r2SCAN gives PbZn3Te4 [P-43m] (remark: without LO-TO splitting) an ω_max(Γ) of 156 cm⁻¹.

PBEsol gives ZrTi2Ru3 [P4/mmm] (remark: without LO-TO splitting) an ω_max(Γ) of 344 cm⁻¹.

PBEsol predicts that Rh3PtAl4 [P4/mmm] (remark: without LO-TO splitting) has an ω_max(Γ) of 379 cm⁻¹.

LDA predicts that CuIn4AlSe8 [P-42m] (remark: without LO-TO splitting) has an ω_max(Γ) of 364 cm⁻¹.

PET-OMat-S+D3(BJ) (machine-learned potential) predicts that BiPSe2I2 [Pm] (remark: without LO-TO splitting) has an ω_max(Γ) of 311 cm⁻¹.

PBEsol predicts that tin dioxide [P21] (remark: without LO-TO splitting) has an ω_max(Γ) of 892 cm⁻¹. In the lab, SnO2 (rutile, P42/mnm) shows a highest zone-centre phonon of 779.2 cm⁻¹ (powder, Raman).

MACE-MPA-0 (machine-learned potential) gives ZnIn4P4S [R3m] (remark: without LO-TO splitting) an ω_max(Γ) of 338 cm⁻¹.

PBEsol predicts that Cu3Ga2 [C2/m] (remark: without LO-TO splitting) has an ω_max(Γ) of 213 cm⁻¹.